{"compound": "ZrMnNi", "space_group": "Amm2", "method": "r²SCAN", "average volume per atom [Å³/atom]": 15.2}
{"compound": "CuPdTe3", "space_group": "C2/m", "method": "r²SCAN+rVV10", "average volume per atom [Å³/atom]": 24.1}
{"compound": "ordered In0.5Al1.5O3", "space_group": "Pbcn", "method": "r²SCAN", "calculated electronic band gap [eV]": 3.95}
{"compound": "Rb8C2I3Br3", "space_group": "R-3m", "method": "diffusion Monte Carlo on cohesion (with LDA's fixed nodes, against r²SCAN)", "change in cohesive energy on going from DFT to diffusion QMC [eV per atom]": 0.09}
{"compound": "Ni2Mn3O8", "space_group": "C2/m", "method": "r²SCAN", "maximum magnetic moment on an individual atom [Bohr magnetons]": 2.49, "E(lowest non-FM order) − E(FM) [meV per magnetic atom]": -86}
{"compound": "Sr6(O2)7", "space_group": "C2/m", "method": "r²SCAN", "average volume per atom [Å³/atom]": 14.4}
{"compound": "KTlBiF6", "space_group": "P31c", "method": "derived from G0W0@HSE06", "Eg(G0W0) − Eg(HSE06) [eV]": 2.00}
{"compound": "Hg2Te", "space_group": "P-4m2", "method": "r²SCAN+rVV10", "net magnetization [μ_B/atom]": 0.00}
{"compound": "K2Na2Tc2O3(PO4)2", "space_group": "R32", "method": "HSE06", "calculated Eg^dir [eV]": 3.09, "calculated density [g/cc]": 3.34, "formation energy with respect to competing phases [meV/atom]": 47}
{"compound": "Fe5Co3Ni2", "space_group": "R-3m", "system": "(0001) surface", "method": "r²SCAN", "surface energy γ [J/m2]": 2.48}
{"compound": "Cu2ReCl6", "space_group": "P-3", "method": "HSE06", "calculated electronic band gap [eV]": 2.18}
{"compound": "Mn2Pd", "space_group": "C2/m", "method": "r²SCAN", "remark": "the magnetic order is undecided", "net magnetization [μ_B/atom]": 0.07}
{"compound": "HgSnGeAs2", "space_group": "Imma", "method": "r²SCAN+rVV10", "bulk modulus B [GPa]": 57}
{"compound": "BiOF", "space_group": "Pbcm", "method": "AFQMC on the volume (with the RPA's size correction)", "bulk modulus K calculated with AFQMC [GPa]": 75, "AFQMC equilibrium volume [Å³/atom]": 14.51, "ΔV/V (AFQMC − DFT) [%]": -1.6, "lab value": "BiOF (P4/nmm): volume = 14.66 Å³/atom (diffraction)"}
{"compound": "Ni3Pd4(103) surface", "space_group": "I4/mmm", "method": "r²SCAN", "surface energy γ [J/m2]": 1.73}
{"compound": "YGaTeO6", "space_group": "P2_1", "method": "r²SCAN", "heat of formation [eV per atom]": -2.13}